DFT results

Q: What does r²SCAN+rVV10 give for rock-salt CoO (Fm-3m)?
A: The magnetic moment is 0.00 μB/atom.

Q: What does HSEsol give for In₄Sb₃As (I4̄2m)?
A: The calculated least direct gap is 0.32 eV, the calculated band gap with spin-orbit coupling is 0.09 eV, the density is 5.79 g/cm³ and the energy above competing phases is 11 meV/atom.

Q: What does r²SCAN+rVV10 give for Ba3Ti3O8 (C2/m)?
A: The formation energy is -3.31 eV/atom.

Task: estimate the r²SCAN+rVV10 result for Ba₂Sr₂Au₃ (I2₁3).
Answer: shear modulus 10 GPa and Young's modulus 28 GPa

Q: What does r²SCAN+rVV10 give for CuCrAs₂S₆ (C2/c)?
A: The shear modulus is 18 GPa and the Young's modulus is 46 GPa.

Q: What does r²SCAN give for NdBi2AuO4 (P4/mmm) (remark: 4f moments left out)?
A: The magnetic moment is 0.00 μB/atom.

Task: estimate the optB86b-vdW result for Ba₄Cu (C2/m).
Answer: formation energy 0.00 eV/atom

Task: estimate the r²SCAN result for ZnMnF₆ (R3̄).
Answer: density 4.16 g/cm³, energy above competing phases -77 meV/atom and cohesive energy 3.90 eV/atom

Q: What does r²SCAN give for HfZr₃O₈ (P1)?
A: The volume is 11.7 Å³/atom.

Q: What does r²SCAN+rVV10 give for a neutral vacancy on the silver sublattice (V_Ag) in Ag₃AsSe₄ (Pmn2₁) (Ag-rich)?
A: The formation energy is 0.51 eV.

Task: estimate the r²SCAN result for AuSn₃Se₂ (I4/mmm).
Answer: shear modulus 26 GPa and Young's modulus 67 GPa

Q: What does HSE06 give for Li2CdSnS4 (Pmn21)?
A: The calculated least direct gap is 3.07 eV and the calculated band gap with spin-orbit coupling is 3.05 eV.
As measured, it has a band gap of 3.26 eV (powder, diffuse reflectance).

Task: estimate the RPBE result for the (210) face of ZrPtSi (Pnma).
Answer: adsorption energy of O by RPBE -1.61 eV

Task: estimate the r²SCAN+U+rVV10 result for the (012) face of CuMgP₂O₇ (P1̄).
Answer: surface energy 0.98 J/m2

Task: estimate the r²SCAN result for the (001) surface of Ti6InBi (Amm2).
Answer: surface energy 1.27 J/m2

Q: What does r²SCAN give for CuZr₃₂Te₃₁ (Cm)?
A: The formation energy is -0.96 eV/atom.

Q: What does HSE06 give for Ga2AlAsTe3 (Cc)?
A: The calculated band gap is 1.41 eV.

Task: estimate the r²SCAN result for MnRhGe (Pnma).
Answer: mean energy of a set of vacancies 1.49 eV

Task: estimate the r²SCAN+rVV10 result for a neutral vacancy on the tellurium sublattice (V_Te) in Ag₃SbTe₃ (R3̄) (Te-rich).
Answer: formation energy 1.66 eV

Q: What does r²SCAN give for trigonal platinum dibismuthide (P31m)?
A: The formation energy is -0.22 eV/atom.

Task: estimate the r²SCAN+rVV10, without spin-orbit coupling, over all directions result for BiSc₃S₆ (Pnma).
Answer: electron effective mass 2.09 m_e

Task: estimate the r²SCANh result for Mg₂CdZn₂Se₅ (Imm2).
Answer: calculated band gap 2.53 eV

Q: What does r²SCAN+rVV10 give for the (0001) face of AlGeTe₃ (P3̄1m)?
A: The semilocal electron affinity is 4.17 eV and the semilocal ionisation energy is 5.53 eV.

Q: What does r²SCAN give for MnFe5Al4 (C2/m)?
A: The bulk modulus is 120 GPa.